DFT results

KCaPO₄ (P2₁/c) was studied in PET-OMAD-S (machine-learned potential), where its volume equals 16.8 Å³/atom.

Within r2SCAN+SOC, NaAu₃ZrTe₄ (P4̄2m) (biaxial ε_∥ = -2.4%, (100) plane) is found to have a volume of 29.7 Å³/atom.

silver chloride (R3m) was studied in MACE-MPA-0 (machine-learned potential), where its volume equals 28.1 Å³/atom. When AgCl (Fm-3m) is measured, the volume is 21.33 Å³/atom (diffraction).

WAu₅ (P6̄2m) was studied in DFT (PBEsol), where its volume equals 16.9 Å³/atom.